Computed values

- Li2Co3I8 (space group R-3m): r²SCAN+U E_f -0.58 eV/atom
- Bi5ScPr3 (space group P6_3/mcm, no. 193): DFT-r2SCAN average volume per atom 30.2 A^3/atom
- SnLa2S5 (space group Pbam, no. 55): DFT-HSE06 calculated bandgap energy 0.60 eV
- HgIBr (space group Cm): r²SCAN+D4 E_f -0.44 eV/atom
- InOCl (space group Pmmn, no. 59): r²SCAN+rVV10 E_f -1.72 eV/atom
- Ni2BaGe2 (space group Pnma, no. 62): r²SCAN+rVV10 E_f -0.53 eV/atom
- Sc2MnLuNaF12 (space group P1, no. 1): DFT-r2SCAN (remark: the magnetic order is undecided) net spin moment 0.29 Bohr magnetons per atom
- PbBiO2F (space group Pnma): r²SCAN+rVV10 average volume per atom 17.3 A^3/atom
- Mn2RhCl6 (space group Pnnm): r²SCAN+rVV10 maximum altermagnetic splitting ΔE_max 0.40 eV, mean altermagnetic spin-splitting energy ⟨ΔE⟩ 0.056 eV, energy of the lowest non-altermagnetic order relative to the lowest altermagnetic order 3.1 meV per magnetic atom
- ZnBa2F6 (space group I4/mmm, no. 139): DFT-PBE calculated bandgap energy 4.80 eV
- AlKSbCl7 (space group Cc, no. 9): DFT-PBE average volume per atom 37.0 A^3/atom
- DyCuAs2 (space group P4/nmm): DFT-r2SCAN (remark: 4f moments left out) net spin moment 0.00 Bohr magnetons per atom
- Te11Cl2 (space group C2, no. 5): DFT-HSE06 calculated bandgap energy 1.08 eV
- Li5CuO8 (space group Amm2, no. 38): DFT-PBE calculated bandgap energy 0.00 eV
- Lu2PbF8 (space group P2_1/m, no. 11): DFT-HSE06 average volume per atom 13.5 A^3/atom
- ScReC2 (space group P63/mmc), element: Re: DFT-r2SCAN average Re 4f7/2 screening shift 0.35 eV
- Th3GeO4 (space group R-3m, no. 166): DFT-r2SCAN net spin moment 0.00 Bohr magnetons per atom
- H3Si2BO4 (space group I4_1, no. 80): DFT-PBE theoretical density 0.79 g cm⁻³, energy relative to competing phases 73 meV atom⁻¹, cohesive energy 5.08 eV/atom
- WCrSr2O6 (space group I4/mmm, no. 139): DFT-r2SCAN average volume per atom 12.0 A^3/atom
- LiB2O2N (space group I-4m2): DFT-HSE06 calculated minimum vertical gap between the valence and conduction bands 6.91 eV
- CaIBr (space group Pnma, no. 62): r²SCAN+rVV10 net spin moment 0.00 Bohr magnetons per atom
- ReMgLa2O6 (space group R-3, no. 148): DFT-r2SCAN theoretical density 7.75 g cm⁻³, energy relative to competing phases 69 meV atom⁻¹, cohesive energy 6.40 eV/atom
- Ca3SiN (space group Pm-3m): DFT-r2SCAN maximum local moment m_max 0.33 μ_B, magnetization 0.06 T, absolute spin polarisation at the Fermi level 47 %, ferromagnetic stabilization energy relative to the lowest competing magnetic order 10 meV per magnetic atom
- AuCu3-type ThSn3 (space group Pm-3m): DFT-r2SCAN average volume per atom 26.7 A^3/atom [experiment: volume = 26.31 Å³/atom (diffraction)]